Computed values

## tetragonal Ca₃BN₃ (space group P4/mmm, tetragonal)
r2SCAN+SOC results
computed smallest direct gap: 0.885 eV

## cubic antiperovskite Ca3GeO (space group Pm-3m), -0.75% uniaxial strain along [001]
HSE06 results
computed smallest direct gap: 0.430 eV
energy relative to the unstrained cell: 0.476 meV/atom
uniaxial stress, positive in tension: -0.977 GPa
experimental value: Ca3GeO (Imma): optical gap 0.8 eV (from a Tauc plot for a direct gap, at room temperature, by diffuse reflectance, on a pressed powder)

## rhombohedral HfGe₂Si₃N₈ (space group R3̄m, rhombohedral)
HSE06 results
computed smallest direct gap: 2.353 eV

## SrO (space group P63/mmc), started as wurtzite
GW (G0W0 from r2SCAN) results
computed smallest direct gap: 4.157 eV
experimental value: SrO (NaCl structure, Fm-3m): smallest direct gap 5.79 eV (2 K, at X)

## Hf2Pt2GaSb (space group I-42d)
revPBE0 results
computed smallest direct gap: 1.944 eV

## ZnSe, ε_[110] = +2.25%, uniaxial
DD-RSH-CAM results
computed smallest direct gap: 2.873 eV
experimental value: unstrained ZnSe (F-43m): band gap 2.58 eV (298 K)

## rhombohedral ordered CdS₀.₂Se₀.₆Te₀.₂ (space group R3m, rhombohedral), ε_[112̄0] = +2.4%, uniaxial
HSE06 results
computed smallest direct gap: 0.735 eV
energy relative to the unstrained cell: 2.403 meV/atom
uniaxial stress, positive in tension: 1.089 GPa

## monoclinic KH₂N (space group P2₁/m, monoclinic)
TPSSh results
computed smallest direct gap: 3.468 eV

## trigonal ordered Mg₀.₂₅Cd₀.₇₅Te (space group P3m1, trigonal)
GW (G0W0 from r2SCAN) results
computed smallest direct gap: 2.075 eV

## monoclinic ordered BiSbS₀.₅Se₀.₅Te₂ (space group Cm, monoclinic), ε_[001] = +1%, uniaxial
DD-r2SCANH results
computed smallest direct gap: 0.701 eV

## CsRbThBaS4 (space group P2/m), on the lattice of CsRbThPbS4
B1WC results
computed smallest direct gap: 3.058 eV

## C2INO (space group P-1), at 4 GPa
r2SCAN0 results
computed smallest direct gap: 3.162 eV

## trigonal Sn₃S₄Se₂ (space group P3m1, trigonal)
GW (G0W0 from HSE06) results
computed smallest direct gap: 2.344 eV

## InAl3P4 (space group R3m), on the lattice of InAl3As4
PBEsol results
computed smallest direct gap: 1.335 eV

## rutile SnO2 (space group P42/mnm), +2% biaxial strain in the (100) plane, other dimensions held
optB88-vdW results
computed smallest direct gap: 0.279 eV
experimental value: SnO2 (P42/mnm): band gap 3.6 eV (n-type)

## trigonal CsK₂I₃ (space group P3̄m1, trigonal)
HSE06 results
computed smallest direct gap: 4.808 eV

## tetragonal BeO (space group P4₂/mnm, tetragonal)
DD-r2SCANH results
computed smallest direct gap: 11.34 eV
experimental value: BeO (wurtzite, P63mc): band gap 10.6 eV

## rhombohedral Cd₄PbS₄Se (space group R3m, rhombohedral)
HSE06 results
computed smallest direct gap: 2.072 eV

## tetragonal BaBiO₂Br (space group I4mm, tetragonal)
r2SCAN+D3(BJ) results
computed smallest direct gap: 2.821 eV

## rhombohedral CdSc₄P₄S (space group R3m, rhombohedral)
PBEsol results
computed smallest direct gap: 1.315 eV

## monoclinic SrIn₂I₄ (space group C2/m, monoclinic)
LDA results
computed smallest direct gap: 2.323 eV

## orthorhombic Y₂InBiO₇ (space group Ama2, orthorhombic)
DD-r2SCANH+SOC results
computed smallest direct gap: 3.637 eV

## tetragonal ordered Mg₀.₂Hg₀.₈Se₀.₈Te₀.₂ (space group I4̄m2, tetragonal), +2.4% equibiaxial strain in (001)
HSE06 results
computed smallest direct gap: 0.294 eV

## monoclinic K₂Na₂GeO₄ (space group C2/m, monoclinic)
TASK results
computed smallest direct gap: 3.365 eV

## trigonal ordered CdPbS₀.₅Se₁.₅ (space group P3m1, trigonal)
HSE06 results
computed smallest direct gap: 2.095 eV

## trigonal SrSiSO₆ (space group P312, trigonal)
PBEsol+D3(BJ) results
computed smallest direct gap: 4.587 eV

## LuSH (space group P-6m2), on the lattice of YSH
PBEsol results
computed smallest direct gap: 1.891 eV

## Al3BN2P2 (space group Cm), on the lattice of Al3BN2As2
rSCAN results
computed smallest direct gap: 0.826 eV

## rhombohedral HfSn₂S₃Se₃ (space group R3, rhombohedral), in the unit cell of TiSn₂S₃Se₃
HISS results
computed smallest direct gap: 1.897 eV

## orthorhombic NaAgSe (space group Cmme, orthorhombic), in the unit cell of NaAgS
DD-RSH-CAM results
computed smallest direct gap: 3.842 eV

## rhombohedral NaTlBa₂Br₆ (space group R3, rhombohedral)
r2SCAN results
computed smallest direct gap: 4.533 eV

## rhombohedral Y₂Sc₂AlN₅ (space group R3m, rhombohedral), ε_[11̄00] = -2%, uniaxial
GW (G0W0 from r2SCAN) results
computed smallest direct gap: 1.681 eV